Simulation summary

Compound & Symmetry & Theory & Result & lab value \\
\hline
Co5Pt & Cm & r2SCAN & Pt atomic magnetic moment μ(Pt) 0.40 Bohr magnetons & - \\
Cs2NaCrAs2 & Ibam & r2SCAN+rVV10 & Cr atomic magnetic moment μ(Cr) 3.15 Bohr magnetons; As atomic magnetic moment μ(As) -0.17 Bohr magnetons & - \\
triclinic Co2Fe3P6TeO24 & P1 & r2SCAN+U & Te atomic magnetic moment μ(Te) 0.12 Bohr magnetons & - \\
monoclinic MnNi2Zn2 & C2/m & r2SCAN & Mn atomic magnetic moment μ(Mn) 3.62 Bohr magnetons; Ni atomic magnetic moment μ(Ni) 0.36 Bohr magnetons; Zn atomic magnetic moment μ(Zn) -0.03 Bohr magnetons & - \\
Ti2CoIr & Fm-3m & r2SCAN & Ti atomic magnetic moment μ(Ti) 0.05 Bohr magnetons; Co atomic magnetic moment μ(Co) 1.63 Bohr magnetons; Ir atomic magnetic moment μ(Ir) 0.13 Bohr magnetons & - \\
La4FeZn & C2/c & r2SCAN & Fe atomic magnetic moment μ(Fe) 2.37 Bohr magnetons; Zn atomic magnetic moment μ(Zn) 0.08 Bohr magnetons & - \\
monoclinic Ni3Ru2Pt4 & C2/m & r2SCAN & Ru atomic magnetic moment μ(Ru) 0.93 Bohr magnetons & - \\
USeS & Pnma & r2SCAN & U atomic magnetic moment μ(U) 1.93 Bohr magnetons; Se atomic magnetic moment μ(Se) -0.08 Bohr magnetons; S atomic magnetic moment μ(S) -0.06 Bohr magnetons & - \\
orthorhombic AlCrO4 & Cmmm & r2SCAN+U & Cr atomic magnetic moment μ(Cr) 1.23 Bohr magnetons & - \\
rhombohedral Sr3ZnRhO6 & R-3c & r2SCAN & Rh atomic magnetic moment μ(Rh) 0.49 Bohr magnetons; O atomic magnetic moment μ(O) 0.06 Bohr magnetons & ordered moment 0.7 μB (for Rh, by neutron diffraction, on a powder) \\
Rb2MgPu2Se6 & C2/m & r2SCAN+rVV10 & Pu atomic magnetic moment μ(Pu) 4.18 Bohr magnetons & - \\
ScZrCoSi2 & C2/m & r2SCAN & Zr atomic magnetic moment μ(Zr) -0.03 Bohr magnetons; Co atomic magnetic moment μ(Co) 0.63 Bohr magnetons & - \\
Ca2Rh3Ir & R-3m & r2SCAN & Rh atomic magnetic moment μ(Rh) 0.17 Bohr magnetons; Ir atomic magnetic moment μ(Ir) 0.28 Bohr magnetons & - \\
tetragonal CoRh3Zn2 & P4/mmm & r2SCAN & Co atomic magnetic moment μ(Co) 2.47 Bohr magnetons & - \\
rhombohedral EuNp4N5 & R-3m & r2SCAN & Eu atomic magnetic moment μ(Eu) 6.57 Bohr magnetons & - \\
tetragonal CrNi2Pt & P4/mmm & r2SCAN & Cr atomic magnetic moment μ(Cr) 2.85 Bohr magnetons; Ni atomic magnetic moment μ(Ni) -0.37 Bohr magnetons; Pt atomic magnetic moment μ(Pt) -0.12 Bohr magnetons & - \\
monoclinic Zr2Ni6Rh & C2/m & r2SCAN & Zr atomic magnetic moment μ(Zr) -0.04 Bohr magnetons; Rh atomic magnetic moment μ(Rh) 0.08 Bohr magnetons & - \\
orthorhombic Cr2RhIr5 & Amm2 & r2SCAN & Rh atomic magnetic moment μ(Rh) -0.33 Bohr magnetons & - \\
CaEu2Te3 & P-3m1 & r2SCAN+rVV10 & Eu atomic magnetic moment μ(Eu) 6.89 Bohr magnetons & - \\
rhombohedral SrNi2Ir & R3m & r2SCAN & Ir atomic magnetic moment μ(Ir) 0.29 Bohr magnetons & - \\
rhombohedral Na2IrTeO6 & R3 & r2SCAN & Ir atomic magnetic moment μ(Ir) 0.46 Bohr magnetons & - \\
monoclinic CsFe2PuCl8 & C2 & r2SCAN+U+rVV10 & Fe atomic magnetic moment μ(Fe) 3.45 Bohr magnetons; Pu atomic magnetic moment μ(Pu) -4.70 Bohr magnetons & - \\
cubic Hf3Co6Si2 & Im-3m & r2SCAN & Hf atomic magnetic moment μ(Hf) -0.16 Bohr magnetons; Co atomic magnetic moment μ(Co) 0.96 Bohr magnetons & - \\
tetragonal Mn3FePd12 & P4/mmm & r2SCAN & Fe atomic magnetic moment μ(Fe) 3.54 Bohr magnetons & - \\
C18H12CuN6S4 & P-1 & r2SCAN+rVV10 & Cu atomic magnetic moment μ(Cu) 0.41 Bohr magnetons & - \\
monoclinic PuOF2 & C2/c & r2SCAN+U & Pu atomic magnetic moment μ(Pu) 3.57 Bohr magnetons; O atomic magnetic moment μ(O) -0.06 Bohr magnetons & - \\
Zr3CoIr & C2/m & r2SCAN & Co atomic magnetic moment μ(Co) 0.51 Bohr magnetons & - \\
triclinic C14H13CuN3OS & P-1 & r2SCAN+rVV10 & Cu atomic magnetic moment μ(Cu) 0.63 Bohr magnetons; O atomic magnetic moment μ(O) 0.07 Bohr magnetons & - \\
La2BiNiO6 & P21/c & r2SCAN+U & Bi atomic magnetic moment μ(Bi) -0.10 Bohr magnetons; Ni atomic magnetic moment μ(Ni) 1.62 Bohr magnetons & - \\
cubic RbAg4Cu3F12 & Im-3 & r2SCAN & Ag atomic magnetic moment μ(Ag) 0.18 Bohr magnetons; Cu atomic magnetic moment μ(Cu) 0.74 Bohr magnetons; F atomic magnetic moment μ(F) 0.09 Bohr magnetons & - \\
ScZr3Zn8 & R3m & r2SCAN & Sc atomic magnetic moment μ(Sc) 0.50 Bohr magnetons & - \\
NaPuSn2Cl8 & P-1 & r2SCAN+rVV10 & Pu atomic magnetic moment μ(Pu) 4.71 Bohr magnetons & - \\